ErAlN2 (space group R-3m) was studied in r2SCAN, where its atomic volume equals 11.1 Å3/atom.
Within r²SCAN+rVV10 fit to orders, GdBi3O6 (space group P2/c) (transition: Néel) is found to have a Curie–Weiss temperature Θ_CW from exchange parameters fitted to magnetic orderings of -4 K.
Experiment gives PdCl2 (Pnnm) a volume of 23.33 Å³/atom (diffraction). PdCl2 (space group C2/m) was studied in optB86b-vdW, where its atomic volume equals 23.2 Å3/atom.
In the lab, HgI2 (P42/nmc) shows a volume of 39.67 Å³/atom (200 K, diffraction). Within r²SCAN+D4, mercury(II) iodide (HgI2) (space group C2/m) is found to have an atomic volume of 41.2 Å3/atom.
EuCuSi (space group P63/mmc) was studied in r2SCAN, where its density equals 6.47 g cm⁻³, its energy above the convex hull of competing phases equals -14 meV per atom, its cohesive energy equals 4.07 eV/atom and its DOS at E_F equals 1.24 per eV per atom.
CsK2As7 (space group P-1) was studied in HSE06, where its calculated energy band gap equals 2.24 eV.
PdPt2Cl6 (space group P21/c) was studied in HSE06, where its calculated energy band gap equals 2.01 eV.
Within r2SCAN, CeNi5P3 (space group Cmcm) is found to have a calculated energy band gap of 0.00 eV.
α-tricadmium tellurate was studied in r2SCAN, where its ΔH_f equals -1.31 eV/atom.
palladium(IV) fluoride (PdF4) (space group R3) was studied in r2SCAN, where its density equals 3.84 g cm⁻³, its energy above the convex hull of competing phases equals 68 meV per atom and its cohesive energy equals 2.82 eV/atom.
Within r²SCAN+rVV10, TlGa2F7 (space group C2/m) is found to have a net magnetization of 0.00 μB per atom.
WMoF6 (space group P21/c) was studied in r²SCAN+U, where its atomic volume equals 14.2 Å3/atom.
HfNb3BeB3 (space group Pmm2) was studied in r2SCAN, where its density equals 8.47 g cm⁻³, its cohesive energy equals 6.67 eV/atom and its DOS at E_F equals 0.40 per eV per atom.
Cs2Na2ZrTe4 (space group C222) was studied in HSE06, where its calculated E_g (direct) equals 2.51 eV.
Mg2CdF6 (space group P-31m) was studied in r2SCAN, where its net magnetization equals 0.00 μB per atom.
Within AFQMC on cohesion (against r²SCAN), γ-phosphorus(V) nitride (space group Imm2) is found to have an auxiliary-field quantum Monte Carlo correction to the cohesive energy of 0.05 eV/atom.